Computed values

[GFN1-xTB (tight binding)] W₂MoS₆ in P3m1, +1.5% biaxial strain in the (0001) plane (remark: doubtful: it relaxed to a cell whose proportions differ from the given one's by over 8%): calculated bandgap = 0.58 eV
[PET-OMAD-S (machine-learned potential)] NiCu₂Zn in P4/mmm: atomic volume = 11.4 Å3/atom; vs experimental value: volume = 12.01 Å³/atom (diffraction)
[PBEsol] MgCoO₂ in P3m1 (remark: not the ground state): net spin moment = 0.75 Bohr magnetons per atom
[LDA] In₄PAsSb₂ in Fmm2: ΔE relative to the I4̄ configuration = 18.89 meV per atom